{"formula": "(ZnxMg1−x)2PN3 (x = 0.375)", "sg": "Cmc2_1", "case": "random solid solution", "xc": "DFT-r2SCAN", "V/N [A^3/atom]": 10.7}
{"formula": "Y3Zr3FeSb2", "sg": "P-62m", "case": "random solid solution", "xc": "r2SCAN+rVV10", "remark": "The cell didn't keep the structure that is given, since the atoms of one kind of site moved 0.24 Å together, so its values are those of a distorted form", "V/N [A^3/atom]": 24.0}
{"formula": "CuSi2P3", "sg": "Cc", "xc": "DFT-r2SCAN", "V/N [A^3/atom]": 17.8}
{"formula": "calcium ruthenium oxide CaRuO4", "sg": "Pbcn", "xc": "DFT-r2SCAN", "V/N [A^3/atom]": 13.2}
{"formula": "WxMo1−xC (x = 0.5)", "sg": "P-6m2", "case": "random solid solution", "xc": "DFT-r2SCAN", "V/N [A^3/atom]": 10.4}
{"formula": "La3NbO7", "sg": "Pnma", "xc": "DFT-r2SCAN", "V/N [A^3/atom]": 15.1, "lab value": "volume = 14.94 Å³/atom (diffraction)"}
{"formula": "ZrO1.938Te0.062", "sg": "P21/c", "case": "random alloy", "xc": "DFT-r2SCAN", "remark": "The cell didn't keep the structure that is given, since its atoms moved up to 0.9 Å from their sites, so its values are those of a distorted form", "V/N [A^3/atom]": 12.4}
{"formula": "Gd0.375Y0.625AlO3", "sg": "Pnma", "case": "random alloy", "xc": "DFT-r2SCAN", "V/N [A^3/atom]": 10.2}
{"formula": "BaxRu1−xO (x = 0.969)", "sg": "Fm-3m", "case": "random solid solution", "xc": "DFT-r2SCAN", "V/N [A^3/atom]": 21.0}
{"formula": "Sr6BiFe(BO3)6", "sg": "R-3", "xc": "r2SCAN+U", "V/N [A^3/atom]": 12.6}
{"formula": "yttrium phosphide YP5", "sg": "P2_1/m", "xc": "DFT-r2SCAN", "V/N [A^3/atom]": 20.5}
{"formula": "Cu2CdSiSe3S", "sg": "Pmn2_1", "case": "random solid solution", "xc": "DFT-r2SCAN", "V/N [A^3/atom]": 21.5}
{"formula": "GexMg1−xSe (x = 0.875)", "sg": "Immm", "case": "random solid solution", "xc": "r2SCAN+rVV10", "remark": "The cell didn't keep the structure that is given, since the atoms of one kind of site moved 0.17 Å together, so its values are those of a distorted form; The semilocal gap was 0.09 eV narrower at other k-points than at the end members' valleys, so the gap is too wide by about that", "V/N [A^3/atom]": 22.6}
{"formula": "barium lanthanum zinc sulfide BaLa2ZnS5", "sg": "I4/mcm", "xc": "DFT-r2SCAN", "V/N [A^3/atom]": 24.4, "lab value": "volume = 24.20 Å³/atom (diffraction)"}
{"formula": "AlVF6", "sg": "R-3", "xc": "r2SCAN+U", "V/N [A^3/atom]": 11.6}
{"formula": "ZnxMg1−xAl2O4 (x = 0.375)", "sg": "Fd-3m", "case": "random solid solution", "xc": "DFT-r2SCAN", "V/N [A^3/atom]": 9.4}